Calculated properties

formula; symmetry; case; measured; method; remark; calculated direct band gap [eV]
ordered Cd0.5Zn0.5Se; R3m; +2% (0001) biaxial strain; unstrained Cd0.5Zn0.5Se (alloy, F-43m): band gap = 2.1 eV (experimental value quoted from Adachi's 2009 compilation); HSE06@PBE; -; 1.580
CuAu-ordered Ga2AsP; P-4m2; -3% biaxial strain in the (001) plane; GaP0.5As0.5 (alloy, F-43m): smallest direct gap = 2.04 eV (polycrystal, 1e+17 carriers per cm³, 300 K, electroreflectance); GW (G0W0 from LDA); -; 1.774
Sc2YN3; P-3m1; -; -; HSE06; doubtful: the step to a band edge, which was taken from another method's bands, may not hold here; 1.793
ordered In0.5Al0.5Sb; I-42d; +3% equibiaxial strain in (001), other strain components zero; -; HSE06; -; 0.681